Computed values

| Compound | Symmetry | Functional | Remark | Result | expt. |
|---|---|---|---|---|---|
| dicobalt nitride | Pnnm, #58 | r2SCAN meta-GGA | - | largest local moment 1.10 Bohr magnetons; μ_0M_s 0.00 T; magnitude of the spin polarisation P at the Fermi energy 0.00 %; energy of the lowest non-ferromagnetic order relative to the ferromagnetic state -28 meV per magnetic atom | - |
| FeO4Zn | P2/c, #13 | r2SCAN meta-GGA | - | largest local moment 2.03 Bohr magnetons; μ_0M_s 0.00 T; energy of the lowest non-ferromagnetic order relative to the ferromagnetic state -5 meV per magnetic atom | - |
| Mg3MnTe4 | P-3m1, #164 | r2SCAN meta-GGA | - | largest local moment 4.48 Bohr magnetons; μ_0M_s 0.00 T; energy of the lowest non-ferromagnetic order relative to the ferromagnetic state -6 meV per magnetic atom | - |
| Ba3NSn | P63/mmc, #194 | HSE06 hybrid DFT | the magnetic order is undecided | largest local moment 0.48 Bohr magnetons; μ_0M_s 0.06 T; energy of the lowest non-ferromagnetic order relative to the ferromagnetic state 11 meV per magnetic atom | - |
| LiGdS2 | R-3m | r2SCAN meta-GGA | - | largest local moment 6.96 Bohr magnetons; μ_0M_s 0.00 T; energy of the lowest non-ferromagnetic order relative to the ferromagnetic state -2 meV per magnetic atom | - |
| BaMnSe2 | Pnma, #62 | r²SCAN+rVV10 | - | largest local moment 4.15 Bohr magnetons; μ_0M_s 0.00 T; energy of the lowest non-ferromagnetic order relative to the ferromagnetic state -108 meV per magnetic atom | - |
| CoFe6Ge | P4/mmm, #123 | r2SCAN meta-GGA | - | largest local moment 2.79 Bohr magnetons; μ_0M_s 2.18 T; magnitude of the spin polarisation P at the Fermi energy 43 %; energy of the lowest non-ferromagnetic order relative to the ferromagnetic state 74 meV per magnetic atom | - |
| columbite-type nickel(II) niobate | - | r²SCAN+U | the magnetic order is undecided | largest local moment 1.70 Bohr magnetons; μ_0M_s 0.23 T; energy of the lowest non-ferromagnetic order relative to the ferromagnetic state 0.0 meV per magnetic atom | - |
| GaSi2Y6 | P-62m, #189 | r2SCAN meta-GGA | - | largest local moment 0.42 Bohr magnetons; μ_0M_s 0.25 T; magnitude of the spin polarisation P at the Fermi energy 96 %; energy of the lowest non-ferromagnetic order relative to the ferromagnetic state 37 meV per magnetic atom | - |
| NaFeF3 | Pnma | r²SCAN+U | - | largest local moment 3.44 Bohr magnetons; μ_0M_s 0.00 T; energy of the lowest non-ferromagnetic order relative to the ferromagnetic state -25 meV per magnetic atom | ordered moment 4.25 μB (for Fe, at 2 K, by neutron diffraction, on a powder) |
| Ce5Si3 | P63/mcm, #193 | r2SCAN meta-GGA | - | largest local moment 1.26 Bohr magnetons; μ_0M_s 0.42 T; magnitude of the spin polarisation P at the Fermi energy 80 % | - |
| GaNi7 | Fm-3m, #225 | r2SCAN meta-GGA | - | largest local moment 0.87 Bohr magnetons; μ_0M_s 0.54 T; magnitude of the spin polarisation P at the Fermi energy 65 %; energy of the lowest non-ferromagnetic order relative to the ferromagnetic state 38 meV per magnetic atom | - |
| CuO4Rh2 | I41/amd, #141 | r2SCAN meta-GGA | - | largest local moment 0.43 Bohr magnetons; μ_0M_s 0.15 T; magnitude of the spin polarisation P at the Fermi energy 94 %; energy of the lowest non-ferromagnetic order relative to the ferromagnetic state 11 meV per magnetic atom | ordered moment 0.56 μB (for Cu, reduced by quantum fluctuations, at 4 K, by neutron diffraction, on a powder) |
| Co3La4O9 | Pnma, #62 | r²SCAN+U | - | largest local moment 2.48 Bohr magnetons; μ_0M_s 0.00 T; energy of the lowest non-ferromagnetic order relative to the ferromagnetic state -64 meV per magnetic atom | - |
| Ag2Ba6Ni | Amm2, #38 | r²SCAN+rVV10 | the magnetic order is undecided | largest local moment 0.11 Bohr magnetons; μ_0M_s 0.02 T; magnitude of the spin polarisation P at the Fermi energy 2 % | - |
| Mg2O3V | I4/mmm, #139 | r²SCAN+U | - | largest local moment 2.18 Bohr magnetons; μ_0M_s 0.00 T; energy of the lowest non-ferromagnetic order relative to the ferromagnetic state -199 meV per magnetic atom | - |
| ClCuH6NO6Se2 | P212121, #19 | r²SCAN+U | - | largest local moment 0.72 Bohr magnetons; μ_0M_s 0.00 T; energy of the lowest non-ferromagnetic order relative to the ferromagnetic state -8 meV per magnetic atom | - |
| Cu2GdO8Sr2Ta | I4/mcm, #140 | r²SCAN+U | - | largest local moment 6.88 Bohr magnetons; μ_0M_s 0.00 T; energy of the lowest non-ferromagnetic order relative to the ferromagnetic state -121 meV per magnetic atom | - |
| Sr2FeMoO6 | Fm-3m | r2SCAN meta-GGA | - | largest local moment 3.74 Bohr magnetons; μ_0M_s 0.38 T; magnitude of the spin polarisation P at the Fermi energy 100 %; energy of the lowest non-ferromagnetic order relative to the ferromagnetic state 17 meV per magnetic atom | Sr2FeMoO6 (tetragonal double perovskite, I4/m): saturation magnetisation 0.251 T (298 K) |
| Fe6ZnInN2 | R-3m | r2SCAN meta-GGA | - | largest local moment 2.38 Bohr magnetons; μ_0M_s 0.03 T; magnitude of the spin polarisation P at the Fermi energy 19 %; energy of the lowest non-ferromagnetic order relative to the ferromagnetic state -5 meV per magnetic atom | - |
| MgTi2O4 | R3m | r2SCAN meta-GGA | - | largest local moment 0.63 Bohr magnetons; μ_0M_s 0.00 T; magnitude of the spin polarisation P at the Fermi energy 0.00 %; energy of the lowest non-ferromagnetic order relative to the ferromagnetic state -11 meV per magnetic atom | - |
| CuMn2O6 | P-31m, #162 | r2SCAN meta-GGA | - | largest local moment 2.27 Bohr magnetons; μ_0M_s 0.42 T; magnitude of the spin polarisation P at the Fermi energy 100 % | - |
| CaFeLaO6Sn | P21, #4 | r²SCAN+U | - | largest local moment 3.97 Bohr magnetons; μ_0M_s 0.00 T; energy of the lowest non-ferromagnetic order relative to the ferromagnetic state -19 meV per magnetic atom | - |
| FeGaTa4 | P4/mcc, #124 | r2SCAN meta-GGA | - | largest local moment 1.67 Bohr magnetons; μ_0M_s 0.00 T; magnitude of the spin polarisation P at the Fermi energy 0.00 %; energy of the lowest non-ferromagnetic order relative to the ferromagnetic state -31 meV per magnetic atom | - |